Benchmark for BaDy2CoO5 (Immm)

### Volume
| source | value | notes |
|---|---|---|
| GGA-PBE | 13.9 Å³/atom | calculated |
| r²SCAN+U | 13.79 Å³/atom | calculated |
| measured | 13.93 Å³/atom | diffraction |